DFT results

Task: estimate the DD-RSH-CAM result for PtSiTi (F-43m, cubic).
Answer: theoretical VBM–CBM gap 1.51 eV

Task: estimate the MVS result for LiBa2CuSb2 (P-6m2).
Answer: theoretical VBM–CBM gap 0.80 eV

Task: estimate the MS0 result for AuNi₅Sn₂ (I4/mmm, tetragonal).
Answer: theoretical VBM–CBM gap 0.00 eV

Q: What does AM05 give for ScRh3B2 (P6/mmm)?
A: The theoretical VBM–CBM gap is 0.00 eV.

Q: What does DFT-HSE06 give for ordered CsSnBrCl₁.₅I₀.₅ (Amm2, orthorhombic)?
A: The theoretical VBM–CBM gap is 1.71 eV.

Q: What does DFT-HSE06 give for Al₂SSe₃Zn (Cm, monoclinic)?
A: The theoretical VBM–CBM gap is 3.11 eV.

Q: What does DFT-PBEsol give for SiGe4C (P3m1) (at 1.5 GPa)?
A: The theoretical VBM–CBM gap is 0.00 eV.

Q: What does SOGGA11-X give for GeO₈Zr₃ (Pmmm, orthorhombic)?
A: The theoretical VBM–CBM gap is 5.19 eV.

Task: estimate the r²SCAN+SOC result for Cu3Ge (I4/mmm).
Answer: theoretical VBM–CBM gap 0.00 eV

Task: estimate the DFT-HSE06 result for cinnabar-type HgTe.
Answer: theoretical VBM–CBM gap 1.21 eV
In experiments on HgTe (F-43m), the band gap is 0 eV (a semimetal, at an unstated temperature).

Q: What does DFT-HSE06 give for Bi2Sb2STe5 (R3m)?
A: The theoretical VBM–CBM gap is 0.68 eV.

Task: estimate the DD-r²SCANH result for 33R-SiC (R3m) (+1% biaxial strain in the (11-20) plane, other dimensions held).
Answer: theoretical VBM–CBM gap 3.08 eV
Measurements on unstrained SiC (33R, R3m) find a band gap of 3.0 eV.

Task: estimate the DFT-HSE06 result for B₂HfO₆Sr (R-3c, rhombohedral) (at the lattice parameters of BaB₂HfO₆).
Answer: theoretical VBM–CBM gap 6.72 eV

Q: What does DD-r²SCANH give for CdHfO₃ (Cmcm, orthorhombic) (at the lattice parameters of CaHfO₃)?
A: The theoretical VBM–CBM gap is 4.82 eV.

Task: estimate the DFT-HSE06 result for wurtzite SiGe (P63mc) (+2.4% biaxial strain in the (0001) plane, other dimensions held).
Answer: theoretical VBM–CBM gap 0.74 eV
In experiments on Si0.5Ge0.5 (alloy, amorphous), the optical gap is 1.43 eV (film, hydrogenated a-Si,Ge:H, about 50 at.% Ge, magnetron sputtered, Tauc plot).

Task: estimate the rev-vdW-DF2 result for B₈Ta₃Zn (P6/mmm, hexagonal) (at the lattice parameters of MgTa₃B₈).
Answer: theoretical VBM–CBM gap 0.00 eV

Q: What does DFT-HSE06 give for BrClH₄O₂Sr (Cm, monoclinic)?
A: The theoretical VBM–CBM gap is 6.13 eV.

Task: estimate the DFT-HSE06 result for C₄MoSiV₂ (P3m1, trigonal) ((0001) in-plane biaxial strain of -1.5%).
Answer: theoretical VBM–CBM gap 0.00 eV

Q: What does BEEF-vdW give for Si4C3Ge (P-43m) (-0.5% biaxial strain in the (001) plane)?
A: The theoretical VBM–CBM gap is 0.00 eV.

Q: What does vdW-DF2 give for CoNi8 (I4/mmm)?
A: The theoretical VBM–CBM gap is 0.00 eV.

Task: estimate the DFT-HSE06 result for Ag₂CaGe₂ (I4/mmm, tetragonal).
Answer: theoretical VBM–CBM gap 0.00 eV

Task: estimate the DFT (LDA) result for α-SSn (Pnma, orthorhombic) ((001) in-plane biaxial strain of -2.25%, no out-of-plane cell relaxation).
Answer: theoretical VBM–CBM gap 0.63 eV
Measurements on unstrained SSn (Pnma) find a band gap of 1.06 eV (single crystal, XPS and inverse photoemission).

Task: estimate the DFT-HSE06 result for ordered Sc₀.₂Ga₀.₈N (I-4m2, tetragonal) (at the lattice parameters of ScAl₄N₅).
Answer: theoretical VBM–CBM gap 3.40 eV

Q: What does DFT-HSE06 give for ordered Hf₀.₇₅Ti₀.₂₅O₂ (C2/m, monoclinic)?
A: The theoretical VBM–CBM gap is 4.19 eV.